With mBJ, we obtain for AgBiOSe (space group P4/nmm) (+3% biaxial strain in the (110) plane) a calculated energy band gap of 1.13 eV. As measured, unstrained AgBiOSe (P4/nmm) has a band gap of 0.96 eV (powder, optical characterization).